DFT (r2SCAN) predicts that cubic Nb6InSn (space group #200) has a unit cell dimension a of 5.306 Å, a crystal density of 8.791 g cm⁻³, a mean distance to the closest neighbouring atom of 2.705 Å, a shortest Sn–neighbor distance in the first coordination shell of 2.958 Å and a distance from tin to the furthest atom in its first coordination sphere of 2.958 Å.

DFT (PBEsol) predicts that monoclinic Ag3PdNi (space group #10) (at 16 GPa) has a unit cell dimension a of 4.672 Å, a b-axis length of 2.701 Å, a c lattice constant of 10.99 Å, a crystal density of 11.82 g cm⁻³, a mean distance to the closest neighbouring atom of 2.619 Å and a shortest Ag–neighbor distance in the first coordination shell of 2.569 Å.

DFT (r2SCAN) gives Sr2MnO3 (space group Immm) a unit cell dimension a of 3.579 Å, a b-axis length of 3.892 Å, a c lattice constant of 12.68 Å, a crystal density of 5.231 g cm⁻³ and a mean distance to the closest neighbouring atom of 2.139 Å.

DFT (r2SCAN) gives monoclinic ZrO2 (space group P21/c) (-3.6% uniaxial strain along [010]) a unit cell dimension a of 5.221 Å, a b-axis length of 5.038 Å, a c lattice constant of 5.417 Å, a crystal density of 5.829 g cm⁻³, a mean distance to the closest neighbouring atom of 2.067 Å and a shortest Zr–neighbor distance in the first coordination shell of 2.032 Å. As measured, ZrO2 (P21/c) has a = 5.147, b = 5.204, c = 5.313 Å (X-ray powder diffraction, on the paper's own axes). As measured, unstrained ZrO2 (monoclinic, P21/c) has a density of 5.7 g/cm³ (given as specific gravity).

hybrid DFT (HSE06) predicts that alpha-tin monosulfide (space group #62) (-2.25% [010] uniaxial strain) has a unit cell dimension a of 11.40 Å, a b-axis length of 3.876 Å, a c lattice constant of 4.591 Å, a crystal density of 4.937 g cm⁻³, a mean distance to the closest neighbouring atom of 2.624 Å and a shortest S–neighbor distance in the first coordination shell of 2.624 Å. As measured, SnS (Pnma) has a = 11.32, b = 4.05, c = 4.242 Å (diffraction, on the paper's own axes). As measured, unstrained SnS (herzenbergite, Pnma) has a density of 5.22 g/cm³.

DFT (r2SCAN) gives rhombohedral Na2SnTeO6 (space group #146) a unit cell dimension a of 5.342 Å, a c lattice constant of 15.80 Å, a crystal density of 4.956 g cm⁻³, a mean distance to the closest neighbouring atom of 2.026 Å, a shortest Te–neighbor distance in the first coordination shell of 1.929 Å and a distance from tellurium to the furthest atom in its first coordination sphere of 1.957 Å.

DFT (r2SCAN) gives hexagonal MnGa2Al6 (space group #189) a unit cell dimension a of 7.114 Å, a c lattice constant of 3.159 Å, a crystal density of 4.272 g cm⁻³ and a mean distance to the closest neighbouring atom of 2.529 Å.

DFT (r2SCAN) predicts that Ca2ZnO3 (space group P-3m1) has a unit cell dimension a of 3.284 Å, a c lattice constant of 7.870 Å, a crystal density of 4.372 g cm⁻³, a mean distance to the closest neighbouring atom of 2.284 Å and a mean nearest-neighbour (NN) distance of zinc for a coordination number of 6 of 2.220 Å.

r²SCAN+D3(BJ) predicts that monoclinic lead tetrachloride (PbCl4) (space group #15) (at 1.5 GPa) has a unit cell dimension a of 11.65 Å, a b-axis length of 5.121 Å, a c lattice constant of 10.08 Å, a crystal density of 4.287 g cm⁻³, a mean distance to the closest neighbouring atom of 2.395 Å and a shortest Cl–neighbor distance in the first coordination shell of 2.395 Å.

r²SCAN+D3(BJ) gives orthorhombic BiSF (space group #62) a unit cell dimension a of 6.696 Å, a b-axis length of 3.915 Å, a c lattice constant of 8.568 Å, a crystal density of 7.690 g cm⁻³, a mean distance to the closest neighbouring atom of 2.492 Å and a mean nearest-neighbour (NN) distance of bismuth for a coordination number of 6 of 2.614 Å.

DFT (r2SCAN) predicts that trigonal MgIr2Sn2 (space group #164) ((11-20)-plane biaxial strain: +1.5%) has a unit cell dimension a of 4.504 Å, a c lattice constant of 5.515 Å, a crystal density of 11.24 g cm⁻³, a mean distance to the closest neighbouring atom of 2.713 Å, a shortest Sn–neighbor distance in the first coordination shell of 2.705 Å and a distance from tin to the furthest atom in its first coordination sphere of 2.810 Å.

DFT (r2SCAN) gives FeGa2Te4 (space group P-42m) (-1.2% uniaxial strain along [001]) (remark: not the ground state) a unit cell dimension a of 5.937 Å, a c lattice constant of 6.075 Å, a crystal density of 5.473 g cm⁻³, a mean distance to the closest neighbouring atom of 2.632 Å, a shortest Ga–neighbor distance in the first coordination shell of 2.647 Å and a distance from gallium to the furthest atom in its first coordination sphere of 2.647 Å.

rVV10 gives trigonal SnSeTe (space group #164) ((0001)-plane biaxial strain: -1.5%) a unit cell dimension a of 4.183 Å, a c lattice constant of 11.53 Å, a crystal density of 6.183 g cm⁻³, a mean distance to the closest neighbouring atom of 2.964 Å, a shortest Se–neighbor distance in the first coordination shell of 2.895 Å and a distance from selenium to the furthest atom in its first coordination sphere of 3.359 Å.

hybrid DFT (HSE06) predicts that trigonal InGaBP3 (space group #156) ((0001)-plane biaxial strain: +1%) has a unit cell dimension a of 3.780 Å, a c lattice constant of 9.347 Å, a crystal density of 4.139 g cm⁻³, a mean distance to the closest neighbouring atom of 2.211 Å, a shortest In–neighbor distance in the first coordination shell of 2.444 Å and a distance from indium to the furthest atom in its first coordination sphere of 2.514 Å.

HSE06+D3 predicts that monoclinic SiSSe (space group #12) ((001)-plane biaxial strain: -1.5%) has a unit cell dimension a of 11.65 Å, a b-axis length of 5.609 Å, a c lattice constant of 5.716 Å, a crystal density of 2.812 g cm⁻³, a mean distance to the closest neighbouring atom of 2.171 Å and a shortest S–neighbor distance in the first coordination shell of 2.125 Å. When unstrained SiSSe (phase not stated) is measured, the density is 2.67 g/cm³ (orthorhombic, shock-synthesised, X-ray density).

DFT (r2SCAN) gives tetragonal Ca4Cd (space group #87) (remark: doubtful: the k-mesh, or the interpolation on it, may be too coarse) a unit cell dimension a of 9.691 Å and a c lattice constant of 3.947 Å.

DFT (r2SCAN) predicts that tetragonal CuAgHgSnS4 (space group #82) has a unit cell dimension a of 5.737 Å, a c lattice constant of 11.15 Å, a crystal density of 5.604 g cm⁻³ and a mean distance to the closest neighbouring atom of 2.378 Å.

DFT (r2SCAN) predicts that monoclinic PbGe2F6 (space group #12) has a unit cell dimension a of 9.978 Å, a b-axis length of 6.805 Å, a crystal density of 5.079 g cm⁻³, a mean distance to the closest neighbouring atom of 1.933 Å and a conventional unit cell angle β of 99.78 °.

DFT (PBEsol) gives zircon lutetium orthovanadate a unit cell dimension a of 7.007 Å, a c lattice constant of 6.176 Å, a crystal density of 6.351 g cm⁻³, a mean distance to the closest neighbouring atom of 1.794 Å and a shortest V–X distance (X any atom) of 1.706 Å. Experiment gives it a = 7.023, c = 6.231 Å (zircon, 298 K, powder XRD Rietveld) and a density of 6.266 g/cm³ (zircon-type, single crystal, 296 K, X-ray density, single-crystal X-ray diffraction).

DFT (r2SCAN) gives In3BN3P (space group P3m1) (+1% biaxial strain in the (11-20) plane) a unit cell dimension a of 3.468 Å, a c lattice constant of 11.63 Å, a crystal density of 5.921 g cm⁻³, a mean distance to the closest neighbouring atom of 1.996 Å, a shortest In–neighbor distance in the first coordination shell of 2.146 Å and a distance from indium to the furthest atom in its first coordination sphere of 2.163 Å.

DFT (r2SCAN) predicts that orthorhombic BaCaO4 (space group #65) has a unit cell dimension a of 5.103 Å, a b-axis length of 6.727 Å, a c lattice constant of 5.099 Å, a crystal density of 4.580 g cm⁻³, a mean distance to the closest neighbouring atom of 1.865 Å and a mean nearest-neighbour (NN) distance of calcium for a coordination number of 10 of 2.648 Å.

DFT (r2SCAN) gives WMo3 (space group Immm) a unit cell dimension a of 4.460 Å, a b-axis length of 4.466 Å, a c lattice constant of 6.309 Å, a crystal density of 12.46 g cm⁻³, a mean distance to the closest neighbouring atom of 2.731 Å and a mean nearest-neighbour (NN) distance of molybdenum for a coordination number of 8 of 2.733 Å.

DFT (PBEsol) predicts that orthorhombic AgCNS has a unit cell dimension a of 6.886 Å, a b-axis length of 11.23 Å, a c lattice constant of 4.090 Å, a crystal density of 3.485 g cm⁻³, a mean distance to the closest neighbouring atom of 1.534 Å and an average nearest-neighbor distance for silver atoms of 2.134 Å. When it is measured, a = 7.043, b = 11.219, c = 4.083 Å (diffraction, on the paper's own axes). When AgCNS (C2/c) is measured, the density is 3.746 g/cm³.

r²SCAN+D3(BJ) gives C6H4ClNO2 (space group P1) (at 4 GPa) a unit cell dimension a of 3.365 Å, a b-axis length of 6.523 Å, a c lattice constant of 6.669 Å, a crystal density of 2.037 g cm⁻³, a mean distance to the closest neighbouring atom of 1.206 Å and a shortest N–neighbor distance in the first coordination shell of 1.325 Å. Experiment gives C6H4ClNO2 (P1) a = 3.678, b = 6.937, c = 7.037 Å (single crystal, 90 K, single-crystal X-ray diffraction, on the paper's own axes).

DFT (r2SCAN) predicts that Mg2V2O7 (space group P-1) (-0.8% uniaxial strain along [100]) has a unit cell dimension a of 4.892 Å, a b-axis length of 5.419 Å, a c lattice constant of 10.62 Å, a crystal density of 3.291 g cm⁻³, a mean distance to the closest neighbouring atom of 1.756 Å and a shortest Mg–neighbor distance in the first coordination shell of 1.984 Å. Experimentally, Mg2V2O7 (triclinic, P-1) has a = 4.93, b = 5.42, c = 10.679 Å (powder XRD, on the paper's own axes). Experimentally, unstrained Mg2V2O7 (triclinic, P-1) has a density of 3.1 g/cm³.

DFT (r2SCAN) predicts that tetragonal NbPd3Zn2 (space group #123) has a unit cell dimension a of 2.853 Å, a c lattice constant of 10.78 Å, a crystal density of 10.27 g cm⁻³ and a mean distance to the closest neighbouring atom of 2.668 Å.

DFT (r2SCAN) predicts that hexagonal molybdenum dinitride (MoN2) (space group #194) (at 7.5 GPa) has a unit cell dimension a of 2.890 Å, a c lattice constant of 7.696 Å, a crystal density of 7.396 g cm⁻³, a mean distance to the closest neighbouring atom of 1.608 Å, a shortest Mo–neighbor distance in the first coordination shell of 2.077 Å and a distance from molybdenum to the furthest atom in its first coordination sphere of 2.077 Å.

DFT (r2SCAN) gives hexagonal Zr2Se (space group #194) ((11-20)-plane biaxial strain: +1%) a unit cell dimension a of 3.529 Å, a c lattice constant of 12.46 Å, a crystal density of 6.525 g cm⁻³, a mean distance to the closest neighbouring atom of 2.787 Å, a shortest Zr–neighbor distance in the first coordination shell of 2.787 Å and a distance from zirconium to the furthest atom in its first coordination sphere of 2.795 Å.

DFT (r2SCAN) predicts that tetragonal GaAl2As2Sb (space group #119) has a unit cell dimension a of 4.133 Å, a c lattice constant of 17.54 Å, a crystal density of 4.382 g cm⁻³, a mean distance to the closest neighbouring atom of 2.508 Å, a shortest Al–neighbor distance in the first coordination shell of 2.483 Å and a distance from aluminum to the furthest atom in its first coordination sphere of 2.625 Å.

r²SCAN+D3(BJ) gives VN2S6 (space group R3) a unit cell dimension a of 5.519 Å, a c lattice constant of 17.61 Å, a crystal density of 2.909 g cm⁻³, a mean distance to the closest neighbouring atom of 1.765 Å, a shortest V–neighbor distance in the first coordination shell of 2.307 Å and a distance from vanadium to the furthest atom in its first coordination sphere of 2.314 Å.

DFT (r2SCAN) gives monoclinic RhCuTe4 (space group #10) a unit cell dimension a of 5.411 Å, a b-axis length of 3.971 Å, a c lattice constant of 7.202 Å, a crystal density of 7.263 g cm⁻³, a mean distance to the closest neighbouring atom of 2.622 Å and a conventional unit cell angle β of 91.04 °.

DFT (r2SCAN) predicts that orthorhombic RhPt5 (space group #65) ((010)-plane biaxial strain: +1.5%) has a unit cell dimension a of 3.972 Å, a b-axis length of 11.53 Å, a c lattice constant of 3.978 Å, a crystal density of 19.66 g cm⁻³, a mean distance to the closest neighbouring atom of 2.751 Å and a shortest Pt–neighbor distance in the first coordination shell of 2.751 Å.